Simulation summary

| crystal | space group | case | experiment | theory | remark | result |
|---|---|---|---|---|---|---|
| TiTaW₂ | P4/mmm | - | - | DFT-PBEsol | without LO-TO splitting | highest phonon wavenumber at q = 0 (without LO–TO splitting) 269 cm-1 |
| GeSi₃ | P3m1 | -1.6% (0001) biaxial strain | Si0.75Ge0.25 (alloy, amorphous): thermal conductivity 0.76 W/(m K) (298 K, cross-plane, sputtered film), thermal conductivity 0.76 W/(m K) (298 K, sputtered film, out-of-plane) | PET-OMat-S (machine-learned potential) | - | orientation-averaged phonon thermal conductivity at 300 K 67.50 W/(m K); κ_L perpendicular to c at 300 K 73.97 W/(m K); lattice thermal conductivity κ_L along c at 300 K 54.55 W/(m K); directionally averaged lattice thermal conductivity at 300 K without isotope scattering 76.48 W/(m K) |
| half-Heusler ScNiSb | F-43m | - | - | LDA+SOC | doubtful: the gap is so narrow that the bands may be inverted | m_e* 0.82 m_e |
| antifluorite K₂Te | - | -2% (001) biaxial strain | unstrained K2Te (Fm-3m): volume 45.15 Å³/atom (diffraction) | DFT (r2SCAN) | - | volume per atom 45 Å³/atom |
| NiAs-type PtSn | P63/mmc | -2.4% biaxial strain in the (0001) plane | - | DFT-PBE | - | density of electronic states g(E) within roughly 0.2 eV on either side of the Fermi level 0.377 states/eV per atom; Fermi velocity averaged over the Fermi surface 9.135 10⁵ m/s; ΔE vs. the undeformed cell 18.20 meV atom⁻¹; ⟨σ_∥⟩ (tension positive) -5.879 GPa |
| In | I4/mmm | uniaxial strain ∥ [100]: +2.4% | unstrained In (I4/mmm): band gap 0 eV (a metal, no gap) | DFT (LDA) | - | computed band gap 0.0 eV |
| IrHg₂ | P4/mmm | - | - | DFT (r2SCAN) | - | volume per atom 22 Å³/atom |
| HfNbN₂ | P-6m2 | - | - | DFT-PBEsol | doubtful | electron mean free path at 300 K 5.051 nm |
| GaCuS₂ | P3m1 | - | GaCuS2 (I-42d): volume 18.75 Å³/atom (diffraction) | BLYP | - | volume per atom 19 Å³/atom |
| rutile RuO₂ | - | uniaxial strain ∥ [001]: +1% | unstrained RuO2 (P42/mnm): a = 4.49, c = 3.106 Å; unstrained RuO2 (tetragonal, P42/mnm): density 6.97 g/cm³ (relative density) | DFT-PBEsol | - | a-axis lattice constant 4.450 angstrom; lattice constant c 3.123 angstrom; density 7.147 g/cm³; nearest-neighbor distance averaged over all atoms 1.932 angstrom; smallest first-neighbour distance of oxygen 1.932 angstrom; longest O bond length in the first coordination shell 1.978 angstrom |
| TiSnS4 | I-4 | on the lattice of ZrSnS4 | - | AM05 | - | computed minimum direct energy gap 0.992 eV |
| Ge₂SiC | P-4m2 | -3% (001) biaxial strain | - | r2SCAN+rVV10 | - | density of electronic states g(E) within roughly 0.2 eV on either side of the Fermi level 0.058 states/eV per atom; ΔE vs. the undeformed cell 22.14 meV atom⁻¹; ⟨σ_∥⟩ (tension positive) -7.500 GPa |
| YPb₃ | Pm-3m | - | band gap 0 eV (L1_2, a metal, no gap) | DFT-PBEsol | - | computed band gap 0.0 eV |
| Pt | Fm-3m | - | - | DFT-PBEsol | - | electron mean free path at 300 K 5.828 nm |
| AlBP₂ | P3m1 | -1% (11-20) biaxial strain | - | DFT-PBEsol | - | polycrystalline longitudinal elastic wave velocity v_l 8.906 km s⁻¹; polycrystalline shear wave velocity 5.204 km s⁻¹; elastic-constant Debye temperature T_D 688.8 K |
| Cs₂AgBiBr₆ | Fm-3m | external pressure of 6 GPa | Cs2AgBiBr6 (double perovskite, Fm-3m) at ambient pressure: band gap 1.95 eV | HSE06@PBE | - | computed band gap 1.8 eV |